Calculated properties

## KTlAu2I4 [I222], -3.6% biaxial strain in the (010) plane
LAK results
reciprocal of the direction-averaged inverse hole effective mass: 2.150 m₀

## ZnGa2SnO6 [R3, rhombohedral], +3% [11-20] uniaxial strain
DFT-PBEsol results
reciprocal of the direction-averaged inverse hole effective mass: 1.887 m₀
energy difference ΔE with respect to the unstrained lattice: 6.390 meV atom⁻¹
σ_uniaxial (tensile > 0): 6.724 GPa

## Na2ZnBr4 [Cmmm, orthorhombic], +2% biaxial strain parallel to (001)
DFT-r2SCAN results
remark: doubtful
reciprocal of the direction-averaged inverse hole effective mass: 1.174 m₀

## BeNa2F4 [I-42m, tetragonal]
DFT-r2SCAN results
reciprocal of the direction-averaged inverse hole effective mass: 4.197 m₀

## ScInS2 [P63/mmc, hexagonal], (10-10) biaxial strain, ε∥ = +1%, ε⊥ = 0
r2SCAN+rVV10+SOC results
reciprocal of the direction-averaged inverse hole effective mass: 0.298 m₀
energy difference ΔE with respect to the unstrained lattice: 1.840 meV atom⁻¹
mean in-plane stress (negative in compression): 1.301 GPa

## YbHOSe [P21/m]
MS2 results
remark: doubtful
reciprocal of the direction-averaged inverse hole effective mass: 0.763 m₀

## Ag3NO3Se [R3c, rhombohedral]
vdW-DF-cx results
reciprocal of the direction-averaged inverse hole effective mass: 1.414 m₀

## monoclinic aluminum orthoniobate, ε = +1.6% along [010], all other strain components zero
AM05 results
remark: doubtful
reciprocal of the direction-averaged inverse hole effective mass: 2.992 m₀

## SnC2N2Se2 [P-1, triclinic]
rev-vdW-DF2 results
remark: doubtful
reciprocal of the direction-averaged inverse hole effective mass: 0.671 m₀

## C8H10N2 [P21/c, monoclinic], pressure: 6 GPa
r2SCAN+D3(BJ) results
reciprocal of the direction-averaged inverse hole effective mass: 1.247 m₀

## Cl [Pbca], at 8 GPa
r2SCAN-L results
reciprocal of the direction-averaged inverse hole effective mass: 1.872 m₀

## barium lithium orthosilicate [I-42m, tetragonal], +2% biaxial strain parallel to (100)
TASK results
remark: doubtful
reciprocal of the direction-averaged inverse hole effective mass: 1.319 m₀

## ordered InP0.4As0.6 [I-4m2, tetragonal]
DFT-r2SCAN results
reciprocal of the direction-averaged inverse hole effective mass: 0.084 m₀

## CsVCl6 [F-43m]
WC results
remark: doubtful
reciprocal of the direction-averaged inverse hole effective mass: 3.070 m₀

## Mg3La2LuN3O3 [C2/m, monoclinic]
HLE17 results
remark: doubtful
reciprocal of the direction-averaged inverse hole effective mass: 1.248 m₀

## Na2UF8 [I4/mmm, tetragonal]
DFT-r2SCAN results
reciprocal of the direction-averaged inverse hole effective mass: 3.876 m₀

## C4O2Se4 [P21/c, monoclinic], +0.75% biaxial strain parallel to (010)
r2SCAN+D3(BJ) results
reciprocal of the direction-averaged inverse hole effective mass: 3.156 m₀
energy difference ΔE with respect to the unstrained lattice: 0.254 meV atom⁻¹
mean in-plane stress (negative in compression): 0.292 GPa

## hafnium trisulphide [P21/m, monoclinic], +1.5% [100] uniaxial strain
DFT (LDA) results
remark: doubtful
reciprocal of the direction-averaged inverse hole effective mass: 0.762 m₀

## CsB3S5 [P1]
DFT-PBEsol results
reciprocal of the direction-averaged inverse hole effective mass: 1.813 m₀

## bismuth oxyselenide [I4/mmm, tetragonal], -0.75% [100] uniaxial strain
PBEsol+D3(BJ) results
reciprocal of the direction-averaged inverse hole effective mass: 0.460 m₀
experiment: unstrained Bi2O2Se (I4/mmm): hole mass 2.41 m_e (single crystal, longitudinal, ARPES)

## C18H12N4 [P-1], +1.5% biaxial strain in the (001) plane
r2SCAN+rVV10 results
remark: doubtful
reciprocal of the direction-averaged inverse hole effective mass: 1.035 m₀

## Ga2Se2Te [I41md, tetragonal], +1% biaxial strain parallel to (100)
MS-PBEl results
reciprocal of the direction-averaged inverse hole effective mass: 0.558 m₀
energy difference ΔE with respect to the unstrained lattice: 1.144 meV atom⁻¹
mean in-plane stress (negative in compression): 0.539 GPa

## C6H6O4 [P21, monoclinic]
rVV10 results
remark: doubtful
reciprocal of the direction-averaged inverse hole effective mass: 3.715 m₀

## C6Br4O6Ru2 [C2/m, monoclinic]
GAM results
remark: doubtful
reciprocal of the direction-averaged inverse hole effective mass: 5.859 m₀

## Sr4PbSnS6 [C2/m]
WC results
reciprocal of the direction-averaged inverse hole effective mass: 0.434 m₀

## C6H12N2S4 [P-1], at 1 GPa
mTASK results
remark: doubtful
reciprocal of the direction-averaged inverse hole effective mass: 2.232 m₀

## SnHgZn2S4 [I-42m]
DFT-PBEsol results
reciprocal of the direction-averaged inverse hole effective mass: 1.250 m₀

## K4HClBr2 [P2/m, monoclinic]
DFT-HSE06 results
remark: doubtful
reciprocal of the direction-averaged inverse hole effective mass: 5.062 m₀

## Al4B3P3As4 [R3m, rhombohedral], +1.5% [0001] uniaxial strain
SCAN results
reciprocal of the direction-averaged inverse hole effective mass: 0.297 m₀

## Sr2CaO2I2 [C2/m, monoclinic]
DFT-PBEsol results
reciprocal of the direction-averaged inverse hole effective mass: 1.163 m₀
Hill-averaged shear modulus GH: 15.18 GPa
E_Hill: 39.32 GPa
Poisson's ratio (Hill): 0.295
polycrystalline longitudinal sound velocity: 3.384 km s⁻¹

## Ac2SiBr2 [P-3m1, trigonal]
rev-vdW-DF2 results
remark: doubtful
reciprocal of the direction-averaged inverse hole effective mass: 0.511 m₀

## CsKIn2F6 [R3], +0.8% biaxial strain in the (10-10) plane
DFT (LDA) results
remark: doubtful
reciprocal of the direction-averaged inverse hole effective mass: 1.676 m₀